Calculated properties

## monoclinic W₂GePt₃ (Cm)
DFT (PBEsol) results
volume: 15.0 Å³/atom

## tetragonal PdFr₂F₅ (P4/mmm)
DFT (PBEsol) results
energy of formation: -2.13 eV/atom

## tetragonal SnCaN₂ (P4/nmm)
DFT (PBEsol) results
remark: without LO-TO splitting
top optical phonon: 710 cm-1

## Cd6Cu (R-3), on the lattice of Ag6Cu
vdW-DF3-opt1 results
density of states within about 0.2 eV of the Fermi level: 0.315 states/eV per atom

## cubic AgV₃ (Pm3̄m)
DFT (r2SCAN) results
volume: 14.3 Å³/atom

## cubic Fe₇Zr₄Ge₆ (Im3̄m)
MACE-MPA-0 (machine-learned potential) results
energy of formation: -0.48 eV/atom

## NaAgTlPO4 (I-4), on the lattice of KNaTlPO4
DFT (PBEsol) results
theoretical smallest direct gap: 2.495 eV

## trigonal ordered Sc₀.₅Ga₀.₅N (P3̄m1)
M05 results
onset of strong absorption (10 per μm): 3.525 eV
reflectance at 589 nm: 22.29 %
refractive index at 589 nm: 2.789
extinction coefficient at 589 nm: 0.000
refractive index at 193 nm: 3.283
extinction coefficient at 193 nm: 1.351

## monoclinic Bi₂Na₂O₂SSe (Cm)
DFT (r2SCAN) results
mean electron mass: 0.30 m_e

## tetragonal Pt₅ScSb (P4/mmm), under 3 GPa pressure
r²SCAN+D3(BJ) results
volume: 16.8 Å³/atom

## monoclinic ordered InP₀.₄As₀.₄Sb₀.₂ (C2)
hybrid DFT (HSE06) results
theoretical smallest direct gap: 0.659 eV

## tetragonal Ga₂NiMgCa (P4/mmm)
DFT (r2SCAN) results
remark: doubtful: it includes the strain energy of another functional's geometry
energy of formation: -0.30 eV/atom

## Bi2S2Te (I4/mmm)
DFT (r2SCAN) results
density of states within about 0.2 eV of the Fermi level: 0.363 states/eV per atom

## tetragonal HgTa₈ (I4/mmm)
DFT (r2SCAN) results
density: 16.62 g/cm³
mean distance to the nearest neighbour: 2.845 Å
lattice constant a: 9.759 Å
lattice constant c: 3.458 Å
mean distance from the Hg site to its 14 nearest neighbours: 3.092 Å

## rhombohedral ordered Ga₀.₂In₀.₆Al₀.₂N (R3m), with the lattice vectors of ScIn₃AlN₅
DFT (PBEsol) results
elastic constant C44: 55.05 GPa
Poisson's ratio (Hill average): 0.280
longitudinal speed of sound in a polycrystal: 5.963 km/s
transverse speed of sound in a polycrystal: 3.299 km/s
elastic Debye temperature: 451.7 K

## rhombohedral VAg₃Sc₃Te₈ (R3̄m), under 1.5 GPa pressure
PET-OMat-S (machine-learned potential) results
volume: 27.1 Å³/atom

## Cu2Al3 (P-3m1)
DFT (r2SCAN) results
lattice constant a: 4.098 Å
lattice constant c: 4.990 Å
density: 4.759 g/cm³
mean distance to the nearest neighbour: 2.456 Å
shortest distance from Cu to its first shell of neighbours: 2.446 Å
longest distance from Cu to its first shell of neighbours: 2.853 Å
experimental value: a = 4.106, c = 5.094 Å (powder)

## rhombohedral ordered Hg₂Se₀.₅S₀.₅ (R3̄m)
hybrid DFT (HSE06) results
theoretical band gap: 0.00 eV

## AgAl2Te4 (P-42m)
rMS-RPBEl results
energy of formation: -0.33 eV/atom

## trigonal ReMoTiS₆ (P3m1)
r²SCAN+rVV10 results
remark: doubtful
spin polarisation near the Fermi level: 38.40 %

## trigonal ordered Cd₀.₅Mg₀.₅Se₀.₂₅Te₀.₇₅ (P3m1)
MACE-MPA-0 (machine-learned potential) results
elastic constant C44: 10.12 GPa
Poisson's ratio (Hill average): 0.345
longitudinal speed of sound in a polycrystal: 3.386 km/s
transverse speed of sound in a polycrystal: 1.648 km/s
elastic Debye temperature: 170.1 K

## Nb2Mn (I4/mmm)
RPA@PBEsol results
remark: doubtful: it includes the strain energy of another functional's geometry
energy of formation: -0.07 eV/atom

## triclinic C₄H₂₄Cl₂N₈NiO₈S₄ (P1̄)
rVV10 results
energy of formation: -0.42 eV/atom

## orthorhombic Hg₄BeSe₃S₂ (Imm2)
DFT (r2SCAN) results
energy of formation: -0.32 eV/atom

## trigonal ordered Ga₀.₇₅Al₀.₂₅Se₀.₆₂₅S₀.₃₇₅ (P3m1), under 3 GPa pressure
evGW0@r²SCAN results
theoretical band gap: 1.67 eV

## trigonal FeMn₂Ba₃O₉ (P3m1), ε_biax = +1.5% in the (0001) plane
DFT (r2SCAN) results
density of states within about 0.4 eV of the Fermi level: 0.479 states/eV per atom
spin polarisation near the Fermi level: 30.19 %
largest spin moment on one atom: 3.609 μB
mean in-plane stress, positive in tension: 4.451 GPa

## monoclinic PdHfZr₂Si₄ (Pm)
DFT (r2SCAN) results
density of states within about 0.2 eV of the Fermi level: 0.462 states/eV per atom

## monoclinic C₂H₁₀N₂OTe₃W (P2₁/c)
r²SCAN+D3(BJ) results
mean electron mass: 1.79 m_e

## monoclinic GaCuPd₄ (C2/m)
DFT (r2SCAN) results
density of states within about 0.2 eV of the Fermi level: 0.344 states/eV per atom

## tetragonal Gd₃Se₂F₄ (I4/mmm)
DFT (PBEsol) results
lowest optical phonon at the zone centre (negative if imaginary): 42.22 cm⁻¹

## tetragonal NbZr₂HfS₈ (I4/mmm)
MACE-MPA-0 (machine-learned potential) results
elastic constant C44: 3.85 GPa
Poisson's ratio (Hill average): 0.440

## Pd3Sb2 (Ibam)
DFT (LDA) results
theoretical band gap: 0.00 eV